tetragonal HgPt [P4/mmm] / PBEsol / formation energy -0.03 eV per atom
francisite (BiCu3O8Se2Cl) / B3LYP / formation energy -0.91 eV per atom
monoclinic BaKB5O9 [P21/c] / revPBE+D3 / formation energy -2.50 eV per atom
Sr-åkermanite (MgSr2Si2O7) / r2SCANh / formation energy -3.27 eV per atom [experiment: formation enthalpy -921.74 kcal/mol (298 K)]
rhombohedral SbI3 / BEEF-vdW / formation energy -0.36 eV per atom [experiment: formation enthalpy -100.4 kJ/mol, or -0.2601 eV/atom (298 K)]
C15 Fe2Zr [Fd-3m] / vdW-DF3-opt2 / formation energy -0.31 eV per atom [experiment: formation enthalpy -75 kJ/mol]
beta-Ge3N4 [P63/m] / BEEF-vdW, with its ensemble's spread / formation energy 0.05 eV per atom [experiment: Ge3N4 (phase not stated): formation enthalpy -67 kJ/mol (298 K)]
monoclinic KZn4B3O9 [P2/c] / PBEsol / formation energy -1.98 eV per atom
orthorhombic Au3Y [Pmmn] / rVV10 / formation energy -0.74 eV per atom
rock-salt ThC [Fm-3m] / HSE06 / formation energy -0.39 eV per atom [experiment: formation enthalpy -125.6 kJ/mol (298 K)]
rhombohedral Cr2Ba3O8 [R-3m] / r2SCAN+D3 / formation energy -2.76 eV per atom
orthorhombic Ag2GeS3 [Cmc21] / PBEsol / formation energy -0.23 eV per atom [experiment: formation enthalpy -198 kJ/mol (298 K, EMF)]
tetragonal Ag2KPS4 [I-42m] / SCAN / formation energy -0.60 eV per atom
CdI2-type VCl2 / r2SCAN-L / formation energy -1.56 eV per atom [experiment: formation enthalpy -1.55 eV/atom (298 K)]
tetragonal Ga4Pb4GeS12 [P-421c] / rVV10 / formation energy -0.64 eV per atom
α-P4S3 / MS2 / formation energy -0.15 eV per atom [experiment: formation enthalpy -37 kcal/mol (298 K)]
trirutile Ta2NiO6 / r2SCANh / formation energy -2.78 eV per atom
bytízite (Cu3SbSe3) / vdW-DF2 / formation energy -0.16 eV per atom [experiment: formation enthalpy -164 kJ/mol (powder, 298 K, EMF)]
monoclinic SnCs2P2Se6 [P21/c] / PBEsol / formation energy -0.60 eV per atom
CaBi2 [Cmcm] / r2SCAN+rVV10, corrected for spin-orbit coupling / formation energy -0.63 eV per atom
cubic MnTlCl3 / r2SCAN+U+rVV10, corrected for spin-orbit coupling / formation energy -1.43 eV per atom
scheelite-type MoSrO4 / r2SCAN / formation energy -2.78 eV per atom [experiment: formation enthalpy -370.3 kcal/mol, or -2.676 eV/atom (298 K)]
tetragonal Pb3O4 [P42/mbc] / PBE / formation energy -1.02 eV per atom [experiment: formation enthalpy -718.6 kJ/mol (298 K, Kubaschewski thermochemical tables)]
gamma-Si3N4 [Fd-3m] / LDA / formation energy -1.37 eV per atom [experiment: formation enthalpy -776 kJ/mol (powder, oxide melt drop solution calorimetry)]
C15 Bi2Rb / r2SCANh / formation energy -0.35 eV per atom
cristobalite-type BPO4 [I-4] / SCAN / formation energy -2.51 eV per atom
ErPt3 [Pm-3m] / RPBE / formation energy -1.02 eV per atom [experiment: formation enthalpy -370 kJ/mol (give or take 0.019, by direct synthesis calorimetry)]
chalcopyrite AlAgTe2 / r2SCAN0 / formation energy -0.56 eV per atom
rhombohedral Cr2Sr3O8 [R-3m] / r2SCAN+D4 / formation energy -2.75 eV per atom
galena (PbS) [Fm-3m] / vdW-DF2 / formation energy -0.70 eV per atom [experiment: formation enthalpy -0.5203 eV/atom (298 K)]
hP12-WB2 [P63/mmc] / optB88-vdW / formation energy -0.29 eV per atom
orthorhombic Nb3KO8 [Cmcm] / r2SCAN+D4 / formation energy -2.88 eV per atom